At the BLYP+D3(BJ) level, cubic ZnS shows a mean clamped-ion dielectric constant of 5.878, a polarization-averaged long-wavelength refractive index of 2.425 and a signed birefringence (nε − nω) of 0.000. In experiments on it, the electronic permittivity is 5.13 and the refractive index is 2.25 (zincblende, at 10600 nm). In experiments on ZnS (wurtzite, P63mc), the size of the birefringence is 0.004 (single crystal, at 1400 nm).
According to r2SCAN+D3(BJ), MgCdZnSe2S (P1, triclinic) has a harmonic mean of the directional hole effective masses of 0.412 m₀.
At the r2SCAN level, RuNiCu (P4mm) (on the lattice of CoNiCu) (remark: without LO-TO splitting) shows a maximum zone-center phonon frequency (no LO-TO splitting) of 334 1/cm.
At the PBEsol level, Cs3Tl2InO6 (C2/m) shows a G_VRH of 32.23 GPa, a polycrystalline Young's modulus (Hill) of 85.64 GPa, an ω_max(Γ) of the simulation cell of 426.2 1/cm, an energy of mixing ΔE_mix (reference states: CsTlO2 and CsInO2, both in space group R-3m) of 0.593 meV atom⁻¹, a Poisson's ratio νH in the Hill approximation of 0.329 and an aggregate compressional wave velocity VP of 3.959 km s⁻¹.